Crystal  Symmetry  Method  Remark  Result  experiment
NaCs2I3  Pnma  HSEsol  -  calculated minimum direct band gap 4.63 eV; bandgap calculated with spin–orbit coupling (SOC) 4.31 eV; crystal density 3.83 g/cm^3; formation energy ΔEcp relative to the most competing phases 22 meV/atom  -
MnCs5S4  I-4  PBE  -  calculated minimum direct band gap 0.40 eV  -
PtK2F6  P-3m1  HSE06  -  calculated minimum direct band gap 4.87 eV  -
Li2NiH6  Fm-3m  HSE06  -  calculated minimum direct band gap 5.07 eV  -
HfInPbF7  Cm  HSE06  -  calculated minimum direct band gap 4.41 eV; crystal density 6.07 g/cm^3; formation energy ΔEcp relative to the most competing phases 49 meV/atom  -
rhombohedral TmOF  -  HSE06  4f levels left out  calculated minimum direct band gap 7.03 eV  -
FeCrB2O6  R-3  r2SCAN  -  calculated minimum direct band gap 1.19 eV  -
tetragonal NbNaO3  P4/mbm  HSE06  -  calculated minimum direct band gap 3.34 eV  NbNaO3 (Pbcm): smallest direct gap 4.45 eV (295 K, spectroscopic ellipsometry)
Pb2(BF4)IF2  Cmm2  optB86b-vdW  -  calculated minimum direct band gap 2.83 eV  -
SrC2-II  C2/c  HSE06  -  calculated minimum direct band gap 3.82 eV; crystal density 3.21 g/cm^3; formation energy ΔEcp relative to the most competing phases 16 meV/atom  SrC2 (I4/mmm): density 3.19 g/cm³ (pycnometry)
CrS  R-3  HSE06  -  calculated minimum direct band gap 1.62 eV  -
Cu2SrO4  Fmmm  r2SCAN  -  calculated minimum direct band gap 1.27 eV  -
Rb2Te2  Pbam  HSE06  -  calculated minimum direct band gap 1.74 eV  -
TlCsO2  C2/c  HSE06  -  calculated minimum direct band gap 2.19 eV  -
RhCs3F6  C2/m  r2SCAN  -  calculated minimum direct band gap 2.81 eV  -
Si2NHCl6  Cm  HSE06  -  calculated minimum direct band gap 6.92 eV  -